Within GGA-PBE, the trigonal Al3P2As (11-20) surface [P3m1] (9.8 Å thick film) is found to have an E_vac − E_VBM of 5.55 eV.
A sheet of Sc2Se2Te [R-3m] (1 layer) was studied in rev-vdW-DF2, where its E_vac − E_VBM equals 5.82 eV.
The (11-20) surface of Ge3Sn [P3m1] (8.3 Å film, hydrogen-capped) was studied in WC, where its E_vac − E_VBM equals 4.55 eV.
Within GGA-PBE, the orthorhombic LiNO2 (100) surface [Imm2] (9.9 Å thick film) is found to have an E_vac − E_VBM of 6.37 eV.
Within GGA-PBEsol, the monoclinic GeSiN2O (100) surface [P21] (19.2 Å thick film) is found to have an E_vac − E_VBM of 6.85 eV.
the rhombohedral Ba2PCl (11-20) surface [R-3m] (9.2 Å thick film) was studied in GGA-PBE, where its E_vac − E_VBM equals 2.40 eV.
The (010) surface of Cd3SSeTe [Cm] (6.6 Å film) was studied in DFT-LDA, where its E_vac − E_VBM equals 5.75 eV.
Within DFT-LDA, a 2D sheet of MoSeTe (remark: doubtful) is found to have an E_vac − E_VBM of 5.05 eV.
the orthorhombic RbO (100) surface [Immm] (6.2 Å thick film) was studied in TPSS, where its E_vac − E_VBM equals 1.99 eV.
Within GGA-PBE, a (100) slab of rutile (TiO2) (7.0 Å thick film) is found to have an E_vac − E_VBM of 7.76 eV. Experiment gives TiO2 (P42/mnm) an ionisation energy of 7.36 eV (single crystal, (001) face, photoelectron spectroscopy).
Within GGA-PBE, the tetragonal SnGeO4 (001) surface [I41/a] (10.7 Å thick film) is found to have an E_vac − E_VBM of 7.73 eV.
Within GGA-PBE, the (010) surface of AlH3 [Pnnm] (7.4 Å film) is found to have an E_vac − E_VBM of 6.97 eV.
A sheet of SnGeS4 [P2/m] (2 layers) was studied in PBE+D3(BJ), where its E_vac − E_VBM equals 6.46 eV.
the β-GaAlO3 (100) surface (11.8 Å thick film) was studied in DFT-LDA, where its E_vac − E_VBM equals 7.59 eV.
A 2D sheet of rhombohedral Sb2Te3 [R-3m] (2 ML) was studied in PBE+D3(BJ), where its E_vac − E_VBM equals 4.64 eV.
Within DFT-LDA, a 2D sheet of rhombohedral NiBr2 [R-3m] (2 ML) is found to have an E_vac − E_VBM of 6.04 eV.
A 2D sheet of CaBr2 was studied in HSE, where its E_vac − E_VBM equals 8.47 eV.
Within GGA-PBE, the sphalerite-type CdTe (110) surface (4.7 Å thick film) is found to have an E_vac − E_VBM of 5.40 eV. Experimentally, it has an ionisation energy of 5.78 eV ((110) face).
Within PBE+D3, the monoclinic GaAlN2 (010) surface [Cm] (7.9 Å thick film) is found to have an E_vac − E_VBM of 5.73 eV.
the tetragonal LaTi2TaO8 (100) surface [I-4m2] (7.1 Å thick film) was studied in PW91, where its E_vac − E_VBM equals 6.89 eV.
Within GGA-PBEsol, the (100) surface of Si2CGe [Pmn21] (6.9 Å film) is found to have an E_vac − E_VBM of 4.81 eV.
the trigonal MgCdSSe (11-20) surface [P3m1] (10.4 Å thick film) was studied in r²SCAN, where its E_vac − E_VBM equals 6.17 eV.
Within HSE06@PBE, the (110) surface of zinc-blende AlP [F-43m] (11.7 Å film) is found to have an E_vac − E_VBM of 6.20 eV.
Within HSE, the rock-salt PbS (110) surface (8.5 Å thick film) is found to have an E_vac − E_VBM of 5.14 eV. Experiment gives PbS (Fm-3m) an ionisation energy of 5 eV (photoemission threshold).
The (001) surface of β-SnF2 [P212121] (16.5 Å film) was studied in GGA-PBEsol (remark: doubtful: the cells may differ in a second way, such as a distortion that only some of them made, so their differences needn't come from the stated change), where its E_vac − E_VBM equals 5.73 eV.
Within DFT-LDA, a neutral titanium monovacancy (V_{Ti}) (4-fold site) in a sheet of Ti2N2FBr (calculated in a cell of 24 atoms) (remark: doubtful) is found to have an E_vac − E_VBM of 7.82 eV.
the orthorhombic Ge3Si2C (100) surface [Imm2] (3.6 Å thick film) was studied in DFT-LDA, where its E_vac − E_VBM equals 5.20 eV.
Within HSE, the (11-20) surface of ScInO3 [R-3] (10.7 Å film) is found to have an E_vac − E_VBM of 7.50 eV.
The (100) surface of InGaAlAs3 [Imm2] (6.2 Å film) was studied in GGA-PBE, where its E_vac − E_VBM equals 5.00 eV.
the monoclinic ZrS2 (001) surface [P21/c] (6.2 Å thick film) was studied in HSE06@PBE, where its E_vac − E_VBM equals 6.99 eV. Measurements on ZrS2 (P-3m1) find an ionisation energy of 6.9 eV (single crystal, (001) face, photoemission threshold).
the trigonal CdZnS2 (11-20) surface [P3m1] (7.9 Å thick film) was studied in GGA-PBEsol, where its E_vac − E_VBM equals 6.13 eV.
Within DFT-LDA, the PbFCl-type YOCl (100) surface (9.8 Å thick film) is found to have an E_vac − E_VBM of 6.05 eV.